Within r2SCAN, HfBeC (P6₃/mmc, no. 194) is found to have a minimum over directions of the r2SCAN phonon-limited resistivity ρ at 300 K of 6.93 micro-ohm cm, a r2SCAN electrical resistivity anisotropy ratio (max/min) of 1.22, a phonon contribution to the electrical resistivity at 77 K (Ziman formula) of 0.70 micro-ohm cm, a temperature coefficient of the phonon-limited resistivity at 300 K in r2SCAN of 0.454 % per K, a τ_Drude (300 K, r2SCAN) of 29.5 fs and an intraband plasma energy at the r2SCAN level of 4.74 eV.

Mg₂BiN (0001) (P6₃/mmc, no. 194) was studied in r2SCAN, where its WF equals 4.35 eV.

Within LDA, Sc₆Ti₂O₁₃ (Amm2, no. 38) is found to have a ρ_calc of 3.68 g/cm3 and a signed distance to the hull of all other phases (positive above) of 33 meV/atom.

Within r2SCAN+U, NiPdO₂ (Pmna, no. 53) is found to have a theoretical bandgap of 1.18 eV.

TaMo (103) (P4/nmm, no. 129) was studied in r2SCAN, where its WF equals 4.34 eV.

Within r2SCANh, cubic tin(II) tungstate (remark: without LO-TO splitting) is found to have an ω_max(Γ) of 992 cm^-1. In experiments on SnWO4 (P213), the highest zone-centre phonon is 955.8 cm⁻¹ (Raman and infrared spectroscopy).

CuPd₃O₄ (Pnnm, no. 58) (temperature: 300) was studied in r2SCAN+U, where its relative weight of four-phonon processes in the scattering of heat-conducting phonons at 300 K (r2SCAN+U Boltzmann transport) equals 9.6 %, its mean free path at which the normalized cumulative κph reaches 0.5 at 300 K in r²SCAN+U BTE calculations equals 170.9 nm and its enhancement of lattice thermal conductivity by isotopic purification at 300 K (r2SCAN+U) equals 8.1 %.

Ba₂NiTeO₆ (C2/m, no. 12) was studied in r2SCAN+U, where its ρ_calc equals 6.61 g/cm3 and its signed distance to the hull of all other phases (positive above) equals -36 meV/atom.